First-principles data

[DD-r²SCANH with spin-orbit coupling] Ag2PbGeS4 (Ama2): calculated bandgap = 2.0 eV; vs observed: band gap 1.68 eV (orthorhombic)
[DFT-r2SCAN] CsBiSiS4 (P21/c), neutral Si vacancy (VSi): vacancy-induced change in total magnetic moment = 0.00 μ_B
[r²SCAN+rVV10] Sr4SiAs4(110) slab (P-43n): surface energy σ = 1.1 J m⁻²
[DFT-r2SCAN] KPd2Hg3 (Cmcm): density = 9.69 g/cm³, E_compound − E_competing phases = 0 meV/atom, cohesive energy (E_coh) = 2.02 eV/atom, DOS(EF) = 0.30 per eV per atom
[DFT-r2SCAN] Ni2Al3 (I4/mmm): mean atomic volume = 12 Å3/atom
[band alignment in G0W0 (on r²SCAN's bands)] RaCa3Ti4O12 (I4mm), (110) surface (remark: from the mean of two unlike faces; the crystal distorts in a learned potential): G₀W₀ ionisation potential (IP) = 7.33 eV, depth of the G0W0 quasiparticle conduction band edge below the vacuum level = 3.14 eV
[DFT-r2SCAN] TlDy6S4 (Cmcm) (remark: 4f moments left out): magnetic moment = 0.0 Bohr magnetons per atom
[DFT-HSE06] ordered Hg0.25Zn0.75Se (P-43m): Nv*K* for holes (HSE06) = 2.0, smallest principal hole effective mass (HSE06) = 0.70 m_0, mh* in the heaviest direction (HSE06) = 0.70 m_0, smallest HSE06-calculated vertical energy distance from the hole band to the next band near the VB edge = 0.00 eV, assured Nv*K* for holes (HSE06) = 2.0, assured valence-band density of states effective mass at the HSE06 level = 1.10 m_0
[DFT-r2SCAN] Hf15MoO32(10-1) slab (Cm): surface energy σ = 1.4 J m⁻²
[DFT-r2SCAN] Eu2ZnSn3 (P63/mmc): E_f = -0.6 eV/atom
[r²SCAN+rVV10] BaLaCuTe3 (Cmcm): magnetic moment = 0.0 Bohr magnetons per atom
[DFT-r2SCAN] Y12Cu5In (Immm): density = 5.32 g/cm³, E_compound − E_competing phases = 10 meV/atom, cohesive energy (E_coh) = 4.18 eV/atom, DOS(EF) = 0.76 per eV per atom
[DFT-r2SCAN] TmAuMo2O8(001) slab (Pmmn) (remark: 4f levels left out): semi-local DFT electron affinity (EA) = 4.35 eV, semilocal ionization energy = 7.19 eV
[the RPA on formation and cohesion (on r²SCAN's orbitals)] zircon-type hafnium silicate: formation energy in the random phase approximation = -3.45 eV/atom, RPA cohesive energy = 6.89 eV/atom; vs observed: formation enthalpy -2050 kJ/mol, or -3.542 eV/atom (powder, 298 K, drop solution calorimetry)
[DFT-r2SCAN] Ca2Au4Zn3 (Cmce): E_f = -0.6 eV/atom
[DFT-r2SCAN] Ta4NiAl(221) slab (P4/mcc), nonmagnetic calculation: electron work function = 4.2 eV
[G0W0@r²SCAN] Cs3Bi2I6Cl3 (P-3m1): calculated electronic energy gap Eg in the G0W0 approximation = 3.44 eV; vs observed: optical gap 2.07 eV
[r²SCAN+rVV10] Sn2Te2Se (Pnma): density = 6.25 g/cm³, E_compound − E_competing phases = 35 meV/atom, cohesive energy (E_coh) = 3.20 eV/atom
[DFT-r2SCAN] Ba3Al2Ge3 (Cmcm): shear modulus μ = 22 GPa, Young modulus = 54 GPa
[DFT-HSE06] CsBiTe2 (R-3m): calculated smallest direct band-gap energy Eg,dir = 1.78 eV, calculated band gap with SOC = 0.77 eV
[DFT-HSE06] ordered Mg0.25Cd0.25Zn0.5Te (I-42m): mean atomic volume = 32 Å3/atom
[DFT-r2SCAN] Cu3PS4 (Pmn21): magnetic moment = 0.0 Bohr magnetons per atom
[DFT-r2SCAN] NaGeN (P63mc): mean atomic volume = 14 Å3/atom
[a fit to the RPA's screening (on r²SCAN's bands)] Ga8As7P (F-43m): inverse screening length = 1.21 Å⁻¹
[DFT-r2SCAN] La3Ta2N6 (I4/mmm), (101) surface: electron work function = 2.5 eV
[r²SCAN+rVV10] TlHg3Se2 (C2/m): E_f = -0.2 eV/atom
[DFT-r2SCAN] scandium chloride (P-31m): E_f = -2.4 eV/atom; vs observed: ScCl3 (R-3): formation enthalpy -925.1 kJ/mol (298 K)
[r²SCAN+rVV10] Mg3O(OH)4 (P-3m1): E_f = -2.1 eV/atom
[r²SCAN+rVV10] Ba2AgO2Cl2 (I4/mmm): E_f = -2.3 eV/atom
[DFT-HSE06] Hg2CdTeSe2 (Cmc21): calculated bandgap = 0.5 eV
[G0W0@r²SCAN (with r²SCAN's spin-orbit coupling added)] LiTlCdSe3 (Cm): calculated Eg^dir (G0W0+SOC) = 1.59 eV, lowest direct bandgap relative to the fundamental bandgap (one-shot GW with spin-orbit interaction) = 0.00 eV
[G0W0@r²SCAN (with r²SCAN's spin-orbit coupling added)] Sc3Ga5O12 (Cm): calculated Eg^dir (G0W0+SOC) = 5.54 eV, lowest direct bandgap relative to the fundamental bandgap (one-shot GW with spin-orbit interaction) = 0.00 eV